DFT results

* InAl2As3 in P3m1, -2% biaxial strain in the (0001) plane: r²SCAN volume 24 Å³ per atom
* ordered In0.75Ga0.25Se in P3m1, uniaxial strain ∥ [1-100]: +1.5%: PET-MAD-S 1.6+D3(BJ) (machine-learned potential) volume 28 Å³ per atom
* Ba2ScNbO6 in P4/mmm: SevenNet-0 (machine-learned potential) volume 15 Å³ per atom
* GeNiSi in F-43m: PBE volume 15 Å³ per atom
* GeTe2O6 in P21/c: r²SCAN volume 15 Å³ per atom [expt.: volume = 14.81 Å³/atom (293 K, diffraction)]
* Sc4HfZrO10 in Amm2: PBEsol volume 13 Å³ per atom
* SbB2N3 in Cm: MACE-MPA-0 (machine-learned potential) volume 15 Å³ per atom
* H2CdO2 in P-3m1: r²SCAN+D4 volume 10 Å³ per atom [expt.: H2CdO2 (Cm): volume = 9.85 Å³/atom (diffraction)]
* Ti4CdAlC2 in P-6m2, under biaxial strain of +0.8% in the (10-10) plane: PBEsol volume 14 Å³ per atom
* FeCo2Pd in P-6m2: PBEsol volume 12 Å³ per atom
* KLiAu2S2 in Amm2, under biaxial strain of -0.8% in the (001) plane: r²SCAN+D3(BJ)-ATM volume 24 Å³ per atom
* CsGaO2 in Fd-3m, at 5 GPa: WC volume 19 Å³ per atom
* Co2Ni6Si3Ge in P3m1, under 10 GPa pressure: GFN1-xTB (tight binding) volume 11 Å³ per atom
* YInGaAs3 in C2/m: PBEsol volume 22 Å³ per atom
* RuNiSi2 in Pmc21: PET-OMat-S (machine-learned potential) volume 13 Å³ per atom
* ordered Mg0.5Zn0.5O in Pm, under biaxial strain of -1% in the (010) plane: PBEsol volume 12 Å³ per atom
* YGaN2 in P3m1: PBEsol volume 15 Å³ per atom
* BaTaS3 in P63/mmc: revPBE volume 25 Å³ per atom [expt.: volume = 23.31 Å³/atom (diffraction)]
* ZrMoN2 in R-3m: PET-OMAD-S (machine-learned potential) volume 11 Å³ per atom
* Pb2TiZrO6 in P4/mmm: PBE volume 14 Å³ per atom
* Pb4C3Ge in P-4m2, under 4 GPa pressure: LDA volume 19 Å³ per atom
* rocksalt lanthanum monosulfide, under 1 GPa pressure: rSCAN volume 25 Å³ per atom [expt.: LaS (Fm-3m) at ambient pressure: volume = 25.08 Å³/atom (diffraction)]
* CdZnTe2 in P3m1: PW91 volume 33 Å³ per atom
* AlGaZnO4 in R3m, uniaxial strain ∥ [11-20]: +1.5%: PET-OMat-S (machine-learned potential) volume 11 Å³ per atom